First-principles data

cubic Zr6PtZn in No. 200 by SevenNet-0 (machine-learned potential) -> formation energy from the elements -0.3 eV per atom
tetragonal ordered Ba0.5Ca0.5NbO3 in No. 123 by MACE-MPA-0 (machine-learned potential) -> Hill-averaged shear modulus G_H 63.42 GPa, E_VRH 169.2 GPa, c11 321.2 GPa, c12 102.3 GPa, c13 90.36 GPa, c33 321.5 GPa
RbN2 in I4/mmm, -0.75% biaxial strain in the (100) plane by PET-OMat-S (machine-learned potential) (remark: without LO-TO splitting) -> top zone-centre optical mode 1949 cm⁻¹
hexagonal ordered Ta0.5Nb0.5MoCo6 in No. 187, biaxial ε_∥ = +0.5%, (0001) plane by PBE -> volume per atom 12 A^3/atom
monoclinic TiMo3N4 in No. 10, biaxial ε_∥ = -1.6%, (100) plane by r2SCAN -> average DOS within approximately ±0.2 eV of the Fermi level 0.425 states/eV per atom, strain-induced change in total energy 11.98 meV atom⁻¹, mean in-plane stress σ_∥ (positive = tensile) -12.13 GPa
orthorhombic MnCoNi2 in No. 47, biaxial ε_∥ = -0.8%, (001) plane by PBE (remark: not the ground state) -> volume per atom 11 A^3/atom
rhombohedral NiCu4 in No. 166, ε_[0001] = -1.2%, uniaxial by AM05 -> average DOS within approximately ±0.2 eV of the Fermi level 0.470 states/eV per atom
rhombohedral ordered Sc0.5In0.5N in No. 166, ε_[0001] = +1.5%, uniaxial by PBE -> lattice parameter a 3.274 Å, lattice parameter c 15.99 Å, volumetric mass density 6.304 g/cm^3, average nearest-neighbour interatomic distance 2.292 Å, smallest first-neighbour distance of scandium 2.270 Å, distance from scandium to the furthest atom in its first coordination sphere 2.270 Å
rhombohedral Sc2RuFeO6 in No. 146 by PBE (remark: doubtful: it includes the strain energy of another functional's geometry) -> formation energy from the elements -2.2 eV per atom
cubic zirconium disulfide in No. 225 by SevenNet-l3i5 (machine-learned potential) -> volume per atom 21 A^3/atom
cubic TiCrCo4 in No. 216 by MACE-MPA-0 (machine-learned potential) (remark: without LO-TO splitting) -> top zone-centre optical mode 369 cm⁻¹
tetragonal zirconium silicate in No. 115 by PBEsol -> volume per atom 10 A^3/atom; vs observed: ZrSiO4 (I41/amd): volume 10.97 Å³/atom (diffraction)